DFT results

- GeSe (germanium selenide), freestanding sheet, -1.5% biaxial strain in its plane: hybrid DFT (HSE06) (remark: doubtful) calculated direct gap E$_{g}$,dir 1.119 eV
- GeSb$_{2}$SeTe$_{3}$, freestanding sheet: DFT (PBEsol) calculated direct gap E$_{g}$,dir 0.473 eV
- cubic K2SnBr6 (space group Fm-3m), +0.75% biaxial strain in the (001) plane: DFT (PBE) calculated direct gap E$_{g}$,dir 1.123 eV
- SiGe (space group R3m), -1% biaxial strain in the (11-20) plane: DFT (PBE) calculated direct gap E$_{g}$,dir 0.747 eV
- LiBiO$_{3}$ (lithium bismuthate) (space group R$\bar{3}$): PBE0@PBE calculated direct gap E$_{g}$,dir 3.463 eV [experiment: LiBiO3 (Pccn): optical gap = 1.8 eV (diffuse reflectance)]
- SnHf$_{2}$SiO$_{8}$ (space group Pm): HSE06@PBE calculated direct gap E$_{g}$,dir 4.694 eV
- Zn3InAlO6 (space group R3m), -1% biaxial strain in the (0001) plane: DFT (PBE) calculated direct gap E$_{g}$,dir 1.269 eV
- Cs₂RbInF₆ (space group Fm-3m): PBE+D3(BJ) calculated direct gap E$_{g}$,dir 5.704 eV
- Al$_{2}$CO (aluminum monoxycarbide) (space group P$\bar{6}$m2), at 3 GPa: DFT (LDA) calculated direct gap E$_{g}$,dir 1.794 eV
- LaYO$_{3}$ (lanthanum yttrium oxide) (space group P3m1): hybrid DFT (HSE06) calculated direct gap E$_{g}$,dir 5.961 eV
- Y$_{2}$ScGaN$_{4}$ (space group Cm), on the lattice of Y2ScInN4: HSEsol (remark: doubtful: a control may not isolate what it is meant to, or may not be quite as described) calculated direct gap E$_{g}$,dir 2.472 eV
- beta-quartz germania (space group P6$_{2}$22): HSE03 calculated direct gap E$_{g}$,dir 4.966 eV [experiment: GeO2 (rutile, P42/mnm): band gap = 4.68 eV (10 K, optical absorption)]
- BaSr$_{2}$O$_{3}$ (space group P$\bar{3}$m1), -2% uniaxial strain along [0001]: HSE06@PBE calculated direct gap E$_{g}$,dir 4.292 eV
- 2H-tungsten diselenide, -4.5% biaxial strain in the (0001) plane: GW (G0W0@PBE) calculated direct gap E$_{g}$,dir 1.793 eV [experiment: unstrained WSe2 (2H, P63/mmc): smallest direct gap = 1.78 eV (single crystal, 117 K, A exciton series limit, n = 2 to 5, thickness above 200 nm, exciton absorption series)]
- cubic cerium dioxide, -2% biaxial strain in the (111) plane: r2SCAN0 calculated direct gap E$_{g}$,dir 4.871 eV [experiment: unstrained CeO2 (fluorite, Fm-3m): smallest direct gap = 3.37 eV (powder, diffuse reflectance)]
- ordered Ba$_{0.5}$Sr$_{0.5}$HfO$_3$ (space group Cmmm): HSE06@PBE calculated direct gap E$_{g}$,dir 5.569 eV
- Sn$_{2}$OF$_{2}$ (space group C2/m), +0.5% biaxial strain in the (001) plane: HSE06@PBE calculated direct gap E$_{g}$,dir 3.403 eV
- wurtzite magnesium telluride (space group P6$_{3}$mc): LAK calculated direct gap E$_{g}$,dir 3.224 eV [experiment: band gap = 3.49 eV (β, wurtzite, direct)]
- ZnPbS$_{2}$ (space group R$\bar{3}$m): WC (remark: doubtful: the gap is so narrow that the bands may be crossed or inverted) calculated direct gap E$_{g}$,dir 0.990 eV
- Si2GeO6 (space group C222): PBE+D2 calculated direct gap E$_{g}$,dir 4.827 eV
- InAl$_{5}$N$_{6}$ (space group Cm), +2.4% biaxial strain in the (100) plane: HSE06@PBE calculated direct gap E$_{g}$,dir 3.823 eV
- cubic BaZrO3 (space group Pm-3m): PBE0 calculated direct gap E$_{g}$,dir 5.719 eV [experiment: smallest direct gap = 4.86 eV (cubic perovskite, UV-visible transmittance)]
- Al$_{4}$SiO$_{8}$ (space group C2/m), at 1.5 GPa: vdW-DF-C09 calculated direct gap E$_{g}$,dir 4.644 eV [experiment: Al4SiO8 (mullite, Pbam) at ambient pressure: band gap = 7.7 eV (single crystal, 2:1-mullite)]
- BAlAsSb (space group P3m1): PBE0 calculated direct gap E$_{g}$,dir 2.225 eV